{"compound": "hexagonal Ba1 S1", "space_group": "No. 194", "system": "uniaxially strained by +0.8% along [1-100]", "method": "GGA-PBE", "lowest optical phonon at the zone centre (negative if imaginary) [cm⁻¹]": 45.83}
{"compound": "rhombohedral BaTiO3", "space_group": "R3m", "system": "-1.6% uniaxial strain along [0001]", "method": "GGA-PBEsol", "remark": "doubtful", "mean electron mass [electron masses]": 0.93, "expt.": "unstrained BaTiO3 (phase not stated): electron mass = 10 m_e (smallest effective mass, slightly oxygen-deficient)"}
{"compound": "Ga4PN3", "space_group": "P-43m", "system": "-1% biaxial strain in the (111) plane", "method": "GFN1-xTB (tight binding)", "energy relative to the unstrained cell [meV/atom]": 1.707, "mean in-plane stress, positive in tension [GPa]": -1.835}
{"compound": "trigonal Al1 Cu1 O2", "space_group": "No. 156", "method": "PW91", "remark": "doubtful: it includes the strain energy of another functional's geometry", "energy of formation [eV per atom]": -1.63}
{"compound": "alpha-quartz GeO2", "space_group": "P3121", "system": "+0.75% uniaxial strain along [11-20]", "method": "DFT-LDA", "calculated band gap [eV]": 3.06, "expt.": "unstrained GeO2 (hexagonal, quartz type, P3121): band gap = 6.6 eV"}
{"compound": "trigonal C1 Mo1 O1 W1", "space_group": "No. 156", "method": "GGA-PBEsol", "volume [Å³ per atom]": 11.9}
{"compound": "B1 YN", "system": "uniaxially strained by +1.6% along [110]", "method": "B3LYP", "calculated band gap [eV]": 1.60, "expt.": "unstrained YN (Fm-3m): band gap = 1.5 eV"}
{"compound": "trigonal Ge11 Pb5", "space_group": "No. 156", "system": "(0001) plane strained biaxially by +3%", "method": "rev-vdW-DF2", "calculated band gap [eV]": 0.00}
{"compound": "orthorhombic Fe3 Ni2", "space_group": "No. 69", "system": "biaxially strained by +1% in the (001) plane, cell otherwise fixed", "method": "EAM (force field)", "energy relative to the unstrained cell [meV/atom]": 3.090, "mean in-plane stress, positive in tension [GPa]": 4.301}
{"compound": "trigonal Ga2 S5 Sn2", "space_group": "No. 164", "method": "DFT-LDA", "volume [Å³ per atom]": 19.9, "expt.": "Ga2 S5 Sn2 (Pna21): volume = 23.33 Å³/atom (diffraction)"}
{"compound": "O1 Pb1", "system": "freestanding sheet", "method": "DFT-LDA", "electron affinity [eV]": 2.75}
{"compound": "zincblende SiGe", "system": "uniaxially strained by +2% along [111]", "method": "GFN1-xTB (tight binding)", "remark": "without LO-TO splitting", "top optical phonon [cm⁻¹]": 330, "expt.": "Si0.5Ge0.5 (diamond-type random alloy, Fd-3m): highest zone-centre phonon = 490 cm⁻¹ (film, 300 K, Raman scattering)"}
{"compound": "TaNbCN", "space_group": "Pmm2", "method": "r²SCAN", "remark": "doubtful: it includes the strain energy of another functional's geometry", "energy of formation [eV per atom]": -0.83}
{"compound": "hexagonal I1 P1 W1", "space_group": "No. 187", "method": "PBE+D3(BJ)", "energy of formation [eV per atom]": 0.20}
{"compound": "orthorhombic Cd1 Ga1 In1 S4", "space_group": "No. 16", "method": "r²SCAN", "energy of formation [eV per atom]": -0.80}
{"compound": "In2 Se1 Te1", "system": "freestanding sheet", "method": "rev-vdW-DF2", "remark": "doubtful", "electron affinity [eV]": 4.77}
{"compound": "AlN", "space_group": "F-43m", "method": "GGA-PBE", "bulk modulus [GPa]": 194, "expt.": "AlN (wurtzite, P63mc): bulk modulus = 208 GPa (powder, high-pressure XRD)"}
{"compound": "tetragonal Bi4 Ca2 Mn1 Zr1", "space_group": "No. 115", "method": "GGA-PBEsol", "density [g/cm³]": 8.121, "mean distance to the nearest neighbour [Å]": 3.066, "lattice constant a [Å]": 4.426, "lattice constant c [Å]": 11.09, "mean distance from the Zr site to its 8 nearest neighbours [Å]": 3.020}
{"compound": "Y2Te2S", "system": "sheet, on the lattice of Bi2Te2S", "method": "HSE", "ionization potential [eV]": 6.35}
{"compound": "tetragonal Br4 Cu1 Na1 Rb1", "space_group": "No. 119", "method": "GGA-PBEsol", "volume [Å³ per atom]": 35.4}
{"compound": "Pb3ZrTi2O9", "space_group": "P4mm", "method": "PBE+U", "hole mass (harmonic mean over directions) [m_e]": 0.599}
{"compound": "VMo2GeSi5", "space_group": "I4mm", "method": "GGA-PBE", "density of states within about 0.2 eV of the Fermi level [states/eV per atom]": 0.277}
{"compound": "monoclinic Ge2 Pd1 Pt3 Si2", "space_group": "No. 6", "system": "(010) plane strained biaxially by +1.5%", "method": "r²SCAN", "lattice constant a [Å]": 5.759, "lattice constant b [Å]": 3.568, "lattice constant c [Å]": 6.203, "density [g/cm³]": 11.63, "mean distance to the nearest neighbour [Å]": 2.454, "shortest distance from Pt to its first shell of neighbours [Å]": 2.403}
{"compound": "tetragonal Hf1 O6 Sr2 Zr1", "space_group": "No. 87", "system": "(110) plane strained biaxially by -3%", "method": "GGA-PBEsol", "volume [Å³ per atom]": 13.0}